rhombohedral GeSSb2Te3 (R3m) / LDA (remark: doubtful: the gap is so narrow that the bands may be inverted) / orientationally averaged effective hole mass (harmonic average): 0.092 m₀
WSBr (F-43m) / PBE / electron effective mass: 0.73 m₀
monoclinic I2NbO (C2), two-dimensional structure, 1 layer / LDA (remark: doubtful) / EA: 4.59 eV
cubic B6Ni20Sn3 (Fm-3m), Mn substituting for Ni (3-fold site), 1 in 20 / PBEsol (remark: doubtful: the moment doesn't fit the electron count, so bands are partly filled on this k-mesh) / net spin magnetisation per cell: 3.125 μ_B / largest on-site spin moment: 2.309 μ_B
Cl5IPb3, two-dimensional structure / PBEsol (remark: doubtful) / ionisation energy: 6.93 eV
Cs4PBr (R-3m) / SCAN / density of states N(E) averaged over approximately EF ± 0.4 eV: 0.187 states/eV per atom
monoclinic intermetallic Co3Ni2 (C2/m), (001)-oriented surface, 7.7 Å film / r2SCAN / net spin moment: 1.42 Bohr magnetons per atom
monoclinic AsP (C2), two-dimensional structure, 1 layer / PBE+rVV10L / EA: 3.97 eV
tetragonal intermetallic In2GaSn3 (I-4m2) / PBE / computed band gap: 0.00 eV
monoclinic CdCuMg2O8Zn4 (Pm) / PBE+U+D3(BJ) / largest on-site spin moment: 0.742 μ_B
orthorhombic intermetallic IrPt2 (Immm), (001)-oriented surface, 12.5 Å film / MACE-MPA-0 (machine-learned potential) / surface energy γ: 1.98 J/m²
monoclinic MgSe3Sn4Te2 (Cm) / PBE / mass per unit volume: 5.688 g/cc / average nearest-neighbor distance ⟨dNN⟩: 2.893 Å / lattice constant a: 13.67 Å / lattice parameter b: 6.193 Å / c-axis length: 9.652 Å / conventional unit-cell parameter β: 134.9 deg
La3ScGe3 (P-6m2) / PBE / elastic modulus C44: 38.67 GPa / ν (Hill average): 0.294 / longitudinal acoustic velocity (polycrystalline average): 4.039 km s⁻¹ / S-wave velocity of the polycrystalline material: 2.183 km s⁻¹ / ΘD (elastic): 236.4 K
2H-SSeW, two-dimensional structure, 2 layers / HSE06 / computed band gap: 1.57 eV [experiment: SSeW (P3m1): optical gap 1.9 eV (film, 1 layer, 0 K, photoluminescence)]
rocksalt AlN, In substituting for Al, 1 in 27 / PW91 (remark: doubtful: it includes the strain energy of another functional's geometry) / energy of substitution: 5.24 eV
trigonal NaCaLaI6 (sodium calcium lanthanum iodide) (P312), (11-20)-oriented surface, 15.9 Å film / PBE / ionisation energy: 6.41 eV
monoclinic PdTaNbS6 (palladium tantalum niobium sulfide) (Cm), two-dimensional structure, 1 layer / PBEsol / density of states N(E) averaged over approximately EF ± 0.2 eV: 0.163 states/eV per atom
In3P2As (I-4m2), (100) surface, 4.3 Å film / vdW-DF-cx / ionisation energy: 5.16 eV
InAl2GaO6 (R3) / MACE-MPA-0 (machine-learned potential) / ΘD (elastic): 637.3 K
orthorhombic Al3As2P (Cmc21) / PET-OMat-S (machine-learned potential) / cell volume per atom: 22.6 Å^3/atom
rhombohedral BrHg2P (R3m), two-dimensional structure, 2 layers / LDA (remark: doubtful) / work function Φ: 5.45 eV
monoclinic Sc5AlN6 (scandium aluminum nitride) (P2/m), S substituting for N (site 2 of 4), 1 in 12 / r2SCAN / lattice constant a: 5.522 Å / lattice parameter b: 3.185 Å / c-axis length: 7.810 Å / doped-site bond distance d_avg, averaged over the 6 nearest neighbours: 2.404 Å / lattice volume change on a per-atom basis: 4.379 %
rhombohedral PbSnSe2 (lead tin selenide) (R-3m), (11-20)-oriented surface, 6.4 Å film / HSEsol / work function Φ: 4.43 eV
sulvanite (Cu3S4V), Mo substituting for vanadium, 1 in 4 / PBE / energy of substitution: 1.97 eV